Simulation summary

Crystal  Space group  System  observed  Functional  Remark  Highest-frequency Γ mode without LO–TO splitting [1/cm]
NbRuIrCo  Pmmm  +1.6% biaxial strain in the (001) plane  -  DFT (PBEsol)  without LO-TO splitting  202
SnSe2  I-42d  -  -  PET-OMat-S (machine-learned potential)  without LO-TO splitting  230
Sn2As2Te5  P-3m1  -  -  r2SCAN+rVV10  without LO-TO splitting  181
InS  R-3m  +4.5% [11-20]/[0001] shear strain  unstrained InS (Pnnm): highest zone-centre phonon = 317.6 cm⁻¹ (single crystal, 300 K, Raman scattering)  rVV10  without LO-TO splitting  277
WCo2Cu  I4/mmm  lattice fixed to that of WRh2Cu  -  MACE-MPA-0 (machine-learned potential)  without LO-TO splitting  153
Ti3TaCN3  P4/mmm  -  -  DFT (PBEsol)  without LO-TO splitting  687
Ti2ZnGa  P4/mmm  -  -  SevenNet-0 (machine-learned potential)  without LO-TO splitting  231
Mg3Zn2HgS6  P3m1  -  -  hybrid DFT (HSE06)  without LO-TO splitting  409
FeSi-type RuSi  -  uniaxial strain ∥ [001]: -1.5%  -  rVV10  without LO-TO splitting  430
Sc3RhNi2  P4/mmm  -  -  SevenNet-l3i5 (machine-learned potential)  without LO-TO splitting  270
Ba2Sr3Pd  Immm  -2.4% biaxial strain parallel to (001), zero out-of-plane strain  -  hybrid DFT (HSE06)  without LO-TO splitting  145
Cu2YGaSe4  I-42m  lattice fixed to that of Cu2InGaSe4  -  MACE-MPA-0+D3(BJ) (machine-learned potential)  without LO-TO splitting  254
BaCd3Se4  P6_3/mmc  -  -  MACE-MPA-0 (machine-learned potential)  without LO-TO splitting  162
SrMn2Bi2  P-3m1  -  -  HISS  not the ground state; without LO-TO splitting  168
LaIr2  Fd-3m  lattice fixed to that of NdIr2  -  hybrid DFT (HSE06)  without LO-TO splitting  205
LaFClI  R3m  +1.5% (0001) biaxial strain  -  PET-MAD-S 1.6+D3(BJ) (machine-learned potential)  without LO-TO splitting  278
WRu2Zn  Fm-3m  at 10 GPa  -  DFT (LDA)  without LO-TO splitting  263
Sr3Ca5As4  C2  -  -  DFT (r2SCAN)  without LO-TO splitting  226
RbReCl6  R-3  +1% (10-10) biaxial strain  -  DFT (PBEsol)  without LO-TO splitting  373
Sr3Co2O6  I4/mmm  -  -  DFT (r2SCAN)  doubtful: the run may have ended in a false, metastable or unconverged electronic or spin state; without LO-TO splitting  661
BaGaAlS4  P4/nbm  -  -  PET-MAD-S 1.6 (machine-learned potential)  without LO-TO splitting  481
CsCl-type LiPd  -  +3% (111) biaxial strain  -  DFT (r2SCAN)  without LO-TO splitting  396
Ag2CdGeSe2Te2  C2  uniaxial strain ∥ [010]: +0.5%  -  PET-MAD-S 1.6 (machine-learned potential)  without LO-TO splitting  245
CsMg4Sb3  P4/mmm  -  -  DFT (PBEsol)  without LO-TO splitting  272
BaLuO6Cl  P312  -  -  DFT (r2SCAN)  without LO-TO splitting  683
Ag2CuSiTe4  I-42m  -  -  DFT (PBEsol)  without LO-TO splitting  319
RbLiZnF6  P312  -1.5% uniaxial strain along [0001]  -  DFT (PBEsol)  without LO-TO splitting  466
TaW2C2  Immm  -  -  SevenNet-l3i5 (machine-learned potential)  without LO-TO splitting  598
InGa2P2Sb  Imm2  -  -  hybrid DFT (HSE06)  without LO-TO splitting  340
Au2AgZn  R-3m  -  -  MACE-MPA-0 (machine-learned potential)  without LO-TO splitting  173
Mg2PbGePAs3  P1  -  -  HISS  without LO-TO splitting  373
BeAg2GeTe3Se  P1  +1.5% (001) biaxial strain  -  DFT (PBEsol)  without LO-TO splitting  470